Calculations on potassium cyanide (KCN) (#59) with DFT (LDA) yield a volume of 20.3 Å³ per atom. With BLYP, we obtain for MoP (P-6m2) a volume of 15.3 Å³ per atom. Experimentally, it has a volume of 14.35 Å³/atom (diffraction).